Computed values

tetragonal intermetallic Ni₃Cu (I4/mmm) was studied in DFT-PBEsol, where its volume equals 10.6 Å³ per atom.

rhombohedral intermetallic AlAg (R-3m) was studied in EAM (force field) (remark: doubtful: it relaxed to a cell whose proportions differ from the given one's by over 8%), where its volume equals 16.6 Å³ per atom.

tetragonal HfZrGe₂O₈ (I-4) (-1% uniaxial strain along [110]) was studied in DFT-PBE, where its volume equals 10.6 Å³ per atom.

wurtzite CdS (P6₃mc) was studied in Stillinger-Weber (force field), where its volume equals 24.8 Å³ per atom. As measured, it has a volume of 25.12 Å³/atom (diffraction).

tetragonal K₂SnCl₆ (+1.5% uniaxial strain along [001]) was studied in DFT-r2SCAN, where its volume equals 28.0 Å³ per atom. Experiment gives unstrained K2SnCl6 (P4/mnc) a volume of 27.61 Å³/atom (diffraction).

Within r²SCAN+D3(BJ), trigonal SnTiSe₄ (tin titanium selenide) (P-3m1) is found to have a volume of 24.2 Å³ per atom.

Within DFT-PBE, tetragonal ScSi₂TaO₈ (I-4m2) (+1% uniaxial strain along [001]) is found to have a volume of 10.7 Å³ per atom.

Within DFT-PBEsol, tetragonal CaPbZr₂O₆ (calcium lead zirconium oxide) (P4/mmm) is found to have a volume of 14.0 Å³ per atom.